With PBE+D3, we obtain for otavite (CdCO3) a volume of 11.8 Å³ per atom. As measured, it has a volume of 11.39 Å³/atom (diffraction).

Calculations on SiO2 (space group I-4, No. 82) (ε_biax = +0.75% in the (110) plane) with HSE06@PBE yield a calculated bandgap of 7.38 eV. Experiment gives unstrained SiO2 (α-quartz, P3121) a band gap of 8.9 eV.

With GGA-PBEsol, we obtain for HfZrTiN3 (space group I4mm, No. 107) (ε_biax = +0.75% in the (100) plane) a c-axis length of 13.42 Å, a density of 9.002 g/cm^3, a nearest-neighbor distance averaged over all atoms of 2.183 Å, a shortest Hf–X distance (X in the first shell) of 2.128 Å, a maximum distance from Hf to its first-shell neighbors of 2.299 Å and a perpendicular strain ε_⊥ along the (100) normal of -0.511 %.

Calculations on Ga2TeSe (space group P3m1) with PET-OMAD-S+D3(BJ) (machine-learned potential) yield a bulk modulus of 36 GPa.

Calculations on Ge5HfN8 (space group Pm, No. 6) with vdW-DF-C09 yield a volume of 13.3 Å³ per atom.

With HSE, we obtain for marcasite-type OsP2 (space group Pnnm, No. 58) (-2% strain applied along the [100] axis) a calculated bandgap of 1.47 eV. Experimentally, unstrained OsP2 (C18, Pnnm) has a band gap of 1.2 eV.

With r²SCAN+D3(BJ), we obtain for ordered Ge0.2Si0.8C (space group I-4m2, No. 119) (-2.4% strain applied along the [110] axis) a calculated minimum vertical band gap of 1.874 eV.

Calculations on PbB2CGe (space group Ima2, No. 46) (at a pressure of 12 GPa) with r²SCAN yield a N(E) within ~0.2 eV of E_F of 0.126 states/eV per atom.

Calculations on rock-salt TiN (space group Fm-3m) (-1.5% biaxial strain in the (001) plane) with GFN1-xTB (tight binding) (remark: without LO-TO splitting) yield a highest-frequency Γ mode without LO–TO splitting of 323 cm^-1.

With SCAN, we obtain for PtSe (space group Fm-3m, No. 225) (remark: doubtful: it includes the strain energy of another functional's geometry) a ΔE relative to P42/m of 335.9 meV atom⁻¹.

Calculations on GeO2 (space group P63/mmc) with PW91 yield a volume of 22.0 Å³ per atom. When GeO2 (P42/mnm) is measured, the volume is 9.26 Å³/atom (diffraction).

With GGA-PBE, we obtain for Mn (space group Fm-3m) (remark: doubtful) an elastic stiffness constant C44 of 179.4 GPa, a Poisson's ratio (Voigt–Reuss–Hill average) of 0.297, a longitudinal sound speed in the polycrystalline material of 7.411 km s⁻¹, a polycrystalline shear wave velocity of 3.985 km s⁻¹ and an elastic Debye temperature θ_D of 599.2 K. When Mn (A12, I-43m) is measured, the longitudinal speed of sound is 5560 m/s and the transverse speed of sound is 3.28 km/s. When Mn (I-43m) is measured, the Poisson's ratio is 0.24 (polycrystal, derived from measured elastic moduli) and the Debye temperature is 410 K (low-temperature value).

Calculations on AuCuCl2 (space group P4/mmm, No. 123) with SevenNet-l3i5 (machine-learned potential) (remark: doubtful: it relaxed to a cell whose proportions differ from the given one's by over 8%) yield an elastic stiffness constant C11 of 4.34 GPa, an elastic stiffness constant C12 of 4.04 GPa, an elastic stiffness constant C13 of 10.00 GPa, an elastic stiffness constant C33 of 276.6 GPa and an elastic stiffness constant C44 of 0.07 GPa.

Calculations on ordered TiGaSn0.5Ge0.5 (space group P4mm, No. 99) (ε_biax = -1.2% in the (001) plane) with GGA-PBEsol yield a perpendicular strain ε_⊥ along the (001) normal of 0.666 %.

Calculations on TiSiGe (space group F222, No. 22) with r²SCAN yield a lattice parameter a of 4.909 Å, a lattice parameter b of 8.426 Å, a c-axis length of 8.645 Å, a density of 5.519 g/cm^3 and a nearest-neighbor distance averaged over all atoms of 2.580 Å.

Calculations on LaGeAlTiO6 (space group F-43m, No. 216) with GGA-PBE yield a volume of 11.3 Å³ per atom.

With MACE-MPA-0+D3(BJ) (machine-learned potential), we obtain for ordered Ca0.5Sr0.5TiO3 (space group Fm-3m, No. 225) an enthalpy of formation of -3.35 eV per atom.

With SevenNet-0 (machine-learned potential), we obtain for 2H-AuAlO2 a lowest Γ-point phonon frequency excluding acoustic modes (imaginary reported as negative) of 47.54 cm^-1.

Calculations on VAlO3 (space group R3c, No. 161) (↑↓↑↓ spin stacking of (0001) planes) with LDA yield a net spin moment of 0.00 μ_B/atom.

With WC, we obtain for CdMnS2 (space group P3m1, No. 156) (remark: not the ground state) a net spin moment of 1.25 μ_B/atom.

With GGA-PBE, we obtain for SiWO5 (space group Pmma, No. 51) (remark: doubtful) a N(E) within ~0.4 eV of E_F of 0.152 states/eV per atom.

With GGA-PBE, we obtain for Sr2TiMoO6 (space group I4/m) a lattice parameter a of 5.615 Å, a c-axis length of 7.946 Å, a density of 5.501 g/cm^3, a nearest-neighbor distance averaged over all atoms of 2.142 Å, a shortest Sr–X distance (X in the first shell) of 2.766 Å and a maximum distance from Sr to its first-shell neighbors of 2.852 Å.

With GGA-PBE, we obtain for a sheet of ordered Hf0.5Zr0.5S2 a VBM depth below vacuum of 6.55 eV.

With LDA, we obtain for NbWSe2Te2 (space group P3m1, No. 156) (remark: doubtful: it includes the strain energy of another functional's geometry) an enthalpy of formation of -0.46 eV per atom.

Calculations on LaYOsMg (space group F-43m, No. 216) (at the lattice parameters of LuYOsMg) with GGA-PBE yield a N(E) within ~0.2 eV of E_F of 0.709 states/eV per atom and an average Fermi velocity of 4.385 10⁵ m/s.

Calculations on ordered Ga0.875Al0.125P0.375As0.625 (space group Cm, No. 8) (ε_biax = +1.6% in the (001) plane) with GGA-PBEsol yield an elastic strain energy of 4.398 meV atom⁻¹ and an avg. in-plane stress (+ = tension) of 2.167 GPa.

With SevenNet-l3i5 (machine-learned potential), we obtain for PbSrCuO3 (space group Imm2) a volume of 15.2 Å³ per atom.

Calculations on WGeSi (space group Cm) with r²SCAN yield a shortest W–X distance (X in the first shell) of 2.614 Å and a maximum distance from W to its first-shell neighbors of 2.724 Å.

With GGA-PBE, we obtain for NaYF4 (space group R-3m, No. 166) (+0.5% strain applied along the [0001] axis) a mean transverse normal strain of -0.076 %.

Calculations on InP3O9 (space group Cc, No. 9) (ε_biax = -1.5% in the (001) plane) with r²SCAN yield a calculated bandgap of 5.52 eV. Experiment gives unstrained InP3O9 (phase not stated) a band gap of 5.6 eV.

With PET-MAD-S 1.6 (machine-learned potential), we obtain for Zr2TiSnS8 (space group C2/m, No. 12) a bulk modulus of 46 GPa.

With LDA, we obtain for Cd2HgF6 (space group Immm, No. 71) (ε_biax = +1% in the (100) plane) a lattice parameter a of 3.741 Å, a lattice parameter b of 5.421 Å, a c-axis length of 11.47 Å, a density of 7.698 g/cm^3, a nearest-neighbor distance averaged over all atoms of 2.309 Å and a shortest Cd–X distance (X in the first shell) of 2.300 Å.